Computed values

SnTiO₃ in No. 166, fixed ZnTiO₃ cell by HISS (remark: doubtful: a control may not isolate what it is meant to, or may not be quite as described) => theoretical smallest direct gap 1.625 eV
CsScS2O8 in P-3m1 by RS-DDH => theoretical smallest direct gap 8.443 eV
AuRhF4 in Cmmm, on the lattice of AgRhF4 by HSE06+D3(BJ) => theoretical smallest direct gap 1.745 eV
2H-silicon carbide in No. 186, -4.5% axial strain in the [0001] direction by DD-RSH-CAM => theoretical smallest direct gap 4.948 eV; vs experiment: unstrained SiC (3C, F-43m): smallest direct gap 6.0 eV (298 K)
Y2O2BrI in P4mm, +2.25% shear strain between [110] and [001] by HLE17 => theoretical smallest direct gap 4.663 eV
Cu₂MgSiS₃Te in No. 8 by HISS => theoretical smallest direct gap 2.760 eV
Al₂WO₆ in No. 162 by DD-r²SCANH => theoretical smallest direct gap 4.940 eV
KIrS₂ in No. 160, [0001] axis strained by +3%, remaining dimensions unchanged by r²SCAN => theoretical smallest direct gap 1.577 eV
Mg₂SSe in No. 166, +1% (0001) biaxial strain, out-of-plane dimension fixed by TASK => theoretical smallest direct gap 5.095 eV
Sc₄GeO₈ in No. 12 by DD-r²SCANH => theoretical smallest direct gap 6.492 eV
ScAlN₂ in No. 115 by evGW0@r²SCAN => theoretical smallest direct gap 4.555 eV
In₆PSb₅ in No. 21, at 1.5 GPa by r²SCANh => theoretical smallest direct gap 0.690 eV
berndtite (tin(IV) sulfide) in No. 164, applied [1-100]–[0001] shear of +1.5% by TASK => theoretical smallest direct gap 2.695 eV; vs experiment: unstrained SnS2 (P-3m1): smallest direct gap 2.88 eV (optical measurement)
Ba₂PCl in No. 166 by HSE06@PBE => theoretical smallest direct gap 1.822 eV
BaGe2F6 in Immm by HSE06 => theoretical smallest direct gap 4.893 eV
B₄NPAs₂ in No. 6 by LDA => theoretical smallest direct gap 0.250 eV